Calculated properties

## CaNiAl6 (P4/mmm), (100) surface, ending in 4 Al over CaNiAl2
DFT (r2SCAN) results
E_vac − E_F: 4.5 eV

## AuK2P (Cmcm), barium replacing gold
r2SCAN+rVV10 with HSE06 band edges results
unpaired-electron count n_unp at a net charge of +1: 0.00
unpaired-electron count n_unp at a net charge of 0: 1

## dehydroxylated pyrophyllite (Al2Si4O11) (P-1)
r2SCAN+rVV10 results
atomic volume: 13 Å³/atom
experiment: volume = 13.02 Å³/atom (diffraction)

## Dy2CuS2O14Te2 (P-1), (011) surface plane, terminated by half a plane of O over half a plane of S2O2, O, half a plane of O and Dy
DFT (r2SCAN) results
remark: 4f moments left out
sphere-integrated magnetic moment of the topmost copper atoms: 0.67 μB

## Hf3CeO8 (P1), hafnium vacancy, site 1a at 0.48 0.51 0.95, in the growth that favours it most
r2SCAN with HSE06 band edges results
formation energy with the Fermi level at midgap: 5.18 eV

## ZnSr2P2 (Cmc2_1), terbium replacing strontium, site 4a at 0 0.03 0, in the growth that favours it most
r2SCAN+rVV10 with HSE06 band edges results
formation energy with the Fermi level at midgap: 0.33 eV

## PtSi3P2 (P1), (014) surface plane, terminated by PtSi3P2 over PtSi3P2, from the bulk band edges
hybrid DFT (HSE06) results
VBM depth below vacuum: 5.5 eV

## TiMgCu2S4 (I-42m), nickel replacing magnesium
r2SCAN with HSE06 band edges results
trap level E_t − E_v (−/0): 1.26 eV
trap depth E_c − E_t (−/0): 0.69 eV

## theta-alumina, defect pair of hydrogen at an interstitial site and an aluminum vacancy
hybrid DFT (HSE06) results
remark: v_Al–H_i(-4) may not be converged; v_Al(-3) may not be converged
pairing energy (positive means attraction) for Fermi energy at the conduction band edge: -0.77 eV

## Mo3W (Immm), (011) surface plane, terminated by Mo over W
DFT (r2SCAN) results
E_vac − E_F: 3.8 eV

## Rh3RuLa2Si4 (P-4m2), neutral silicon vacancy, site 2g at 0 0.5 0.62, Si-rich
DFT (r2SCAN) results
ΔE_f: 2.9 eV

## dihafnium sulfide (P6_3/mmc), (10-10) surface plane, terminated by half a plane of S over Hf
DFT (r2SCAN) results
E_vac − E_F: 4.2 eV

## Ca3AsCl3 (Pm-3m), lithium replacing calcium
r2SCAN+rVV10 with HSE06 band edges results
remark: further charges may be stable
unpaired-electron count n_unp at a net charge of 0: 1
unpaired-electron count n_unp at a net charge of -1: 0.00

## BeZnS2 (Pna2_1), (110) surface plane, terminated by S over Be, from the bulk band edges
DFT (r2SCAN) results
EA: 2.5 eV

## InIrZrMg (F-43m), boron replacing indium, in the growth that favours it most
r2SCAN with HSE06 band edges results
ΔE_f(q = 0) with the Fermi energy at the VBM: 2.60 eV
ΔE_f(q = -1) with the Fermi energy at the VBM: 3.52 eV
ΔE_f(q = -2) with the Fermi energy at the VBM: 4.79 eV

## Bi12SiO20 (I23), interstitial H
hybrid DFT (HSE06) results
trap level E_t − E_v (−/+): 2.92 eV
trap depth E_c − E_t (−/+): 0.69 eV

## ScAu3O6 (P-1), chlorine replacing oxygen, site 2i at 0.24 0.69 0.15
hybrid DFT (HSE06) results
trap level E_t − E_v (0/+): 1.74 eV
trap depth E_c − E_t (0/+): 0.80 eV

## AlSiP3 (Pnma), (010) surface, ending in half a plane of P over SiP
DFT (r2SCAN) results
E_vac − E_F: 5.2 eV

## Zr5Sb3P (P6_3/mcm), (0001) surface plane, terminated by half a plane of Zr2P over Zr3Sb3
DFT (r2SCAN) results
E_vac − E_F: 3.4 eV

## C3H9F6N3O2V2 (P222_1), (110) surface plane, terminated by HF over HF and H2F
r2SCAN+U+rVV10 results
sphere-integrated magnetic moment of the topmost vanadium atoms: 0.72 μB

## (H3O)LiSO4 (Pna21), Eu on Li's site
r2SCAN with HSE06 band edges results
remark: further charges may be stable
ZPL energy for electron capture by the +2 charge state: 5.29 eV
d_FC (electron capture, initial charge state +2): 1.16 eV
average vibrational quantum for electron capture by a centre of charge +2: 94 meV
classical barrier for nonradiative electron capture in the +2 charge state: 3.71 eV
PL peak position for radiative electron capture by the +2 charge state: 4.14 eV
emission FWHM at 300 K for electron capture in charge state +2: 0.80 eV

## Be4Te3Se (P-4m2), antisite selenium on the tellurium sublattice, site 2f at 0.5 0.5 0.26, in the growth that favours it most
r2SCAN with HSE06 band edges results
ΔE_f(q = 0) with the Fermi energy at the VBM: 0.11 eV

## Sb3O2F5 (P2/c)
r2SCAN+rVV10 results
E_exf per unit area: 29.0 meV/Å²
E_exf per atom: 81 meV atom⁻¹
exfoliation energy without layer relaxation: 40.9 meV/Å²

## D03 Co3Fe, (110) surface plane, terminated by Co3Fe over Co3Fe
DFT (r2SCAN) results
surface energy σ: 2.5 J/m²

## Cd3Te2Se (Cc), nitrogen replacing selenium, in the growth that favours it most
r2SCAN+rVV10 with HSE06 band edges results
formation energy with the Fermi level at midgap: 2.75 eV

## VMgAgO4 (Pnma), (101) surface plane, terminated by O (out of Ag2VO) over 2 O, Ag2V (out of Ag2VO) and V, from the bulk band edges
hybrid DFT (HSE06) results
EA: 4.3 eV

## CdMg2SeS2 (Cmc2_1), nitrogen replacing sulfur
hybrid DFT (HSE06) results
trap level E_t − E_v (−/0): 0.84 eV
trap depth E_c − E_t (−/0): 2.60 eV

## I-copper tungsten sulfide, tantalum replacing tungsten, in the growth that favours it most
r2SCAN+rVV10 with HSE06 band edges results
remark: further charges may be stable
formation energy with the Fermi level at midgap: 0.22 eV

## lanthanum oxyorthosilicate (C2/c), neutral silicon vacancy, Si-rich
DFT (r2SCAN) results
change in net magnetisation: 0.0 μB

## β-silicon nitride, defect pair of oxygen at an interstitial site and antisite silicon on the nitrogen sublattice
DFT (r2SCAN) results
remark: Si_N–O_i(+3) can rearrange into a lower defect; the host may rearrange around Si_N–O_i(+3); Si_N–O_i can rearrange into a lower defect
metastable trap level E_t − E_v (2+/3+): 0.44 eV

## Mg2Na14Te9 (P-3), iodine replacing tellurium, site 1a at 0 0 0
hybrid DFT (HSE06) results
trap level E_t − E_v (0/+): 2.95 eV
trap depth E_c − E_t (0/+): 0.08 eV

## Ca0.7Sr0.3Ni4O8 (R-3m), configurationally random alloy
r2SCAN+U results
average first-neighbour Ca–O interatomic distance: 2.38 Å
average first-neighbour Sr–O interatomic distance: 2.47 Å